Crystal & Space group & measured & Theory & Bulk modulus [GPa] \\
\hline
S7 Te1 W4 & R3m, #160 & - & r2SCAN+D4 & 50 \\
Ge4 Se14 Y5 & C2/m, #12 & - & r²SCAN & 19 \\
Ba1 Nb3 O9 Rb1 Ta2 & P4mm, #99 & - & r²SCAN & 207 \\
Cu3Sn4 & C2/m & - & r²SCAN & 80 \\
Mg1 Te3 Zn2 & I$\bar{4}$m2, #119 & - & r2SCAN+rVV10 & 47 \\
DyGaO3 & Pnma & - & r²SCAN & 205 \\
Mg27 S4 Se6 Te17 & F$\bar{4}$3m, #216 & - & r2SCAN+rVV10 & 43 \\
Ge3 Rh2 Te3 & Cc, #9 & - & r2SCAN+rVV10 & 94 \\
FeSi-type RuSi & - & - & r²SCAN & 222 \\
perite (PbBiO$_2$Cl) & - & PbBiO2Cl (tetragonal Sillen X, I4/mmm): bulk modulus 56 GPa (powder, 300 K, high-pressure synchrotron XRD) & r²SCAN & 52 \\
spinel CdSc$_2$Se$_4$ & - & - & r²SCAN & 64 \\
Cs2 Hf1 Se3 & Cmcm, #63 & - & r2SCAN+rVV10 & 24 \\
Be1 S1 & R3m, #160 & Be1 S1 (F-43m): bulk modulus 105 GPa & r²SCAN & 87 \\
Hf2 Li1 N3 & C2/m, #12 & - & r²SCAN & 192 \\
VNi & Pmm2 & - & r²SCAN & 193 \\
As35 Ga17 In18 Mn1 Se1 & Pm, #6 & - & r2SCAN+rVV10 & 65 \\